Computed values

* Ti3Cr2MoN6 in #174: PET-OMat-S (machine-learned potential) bulk modulus 248 GPa
* Cd5ZnP2Bi2 in #65: PET-OMat-S (machine-learned potential) bulk modulus 31 GPa
* Mg2SiO4 in #227: PBEsol bulk modulus 184 GPa; vs experimental value: bulk modulus = 184 GPa (γ (spinel))
* ordered TiSi0.5Ge0.5 in #51: PBEsol bulk modulus 117 GPa
* MgHg2Zn3O6 in #5: MACE-MPA-0+D3(BJ) (machine-learned potential) bulk modulus 109 GPa
* SrPbF4 in #166: SevenNet-0 (machine-learned potential) bulk modulus 62 GPa
* PtPd3Ni2Si3 in #38: PBEsol bulk modulus 211 GPa
* Nb4TaC3N2 in #38: PET-MAD-S 1.6 (machine-learned potential) bulk modulus 248 GPa
* NiCu2Al4 in R3m: MACE-MPA-0 (machine-learned potential) bulk modulus 106 GPa
* AlN in F-43m: PBEsol bulk modulus 200 GPa; vs experimental value: AlN (wurtzite, P63mc): bulk modulus = 202 GPa
* YCu in #221: r2SCAN bulk modulus 75 GPa; vs experimental value: bulk modulus = 70.1 GPa (single crystal, from measured single-crystal elastic constants)
* Sc2AlIn2GaN6 in #5: SevenNet-l3i5 (machine-learned potential) bulk modulus 159 GPa
* In2AlGaZn2O8 in #160: PBE bulk modulus 159 GPa
* BaCaPb2Ti4O12 in #38: PBE bulk modulus 66 GPa
* Cd2MgZn7Te10 in #6: SevenNet-l3i5 (machine-learned potential) bulk modulus 40 GPa
* Bi3YLu2O9 in #157: SevenNet-0 (machine-learned potential) bulk modulus 130 GPa